DFT results

Task: estimate the PBEsol result for monoclinic AlBCu4Ga2S8 [C2] (remark: doubtful: it relaxed to a cell whose proportions differ from the given one's by over 8%).
Answer: formation energy -0.60 eV per atom

Q: What does PET-MAD-S 1.6 (machine-learned potential) give for monoclinic As2Ga5N3 [C2]?
A: The formation energy is -0.33 eV per atom.

Q: What does HSE06 give for CsYSnCl6 [P312] (remark: doubtful: it includes the strain energy of another functional's geometry)?
A: The formation energy is -1.98 eV per atom.

Q: What does PBEsol give for α-HGaO2 [Pnma]?
A: The formation energy is -1.66 eV per atom.
As measured, it has a formation enthalpy of -705.1 kJ/mol, or -1.827 eV/atom (powder, from solubility measurements and heat-capacity entropy).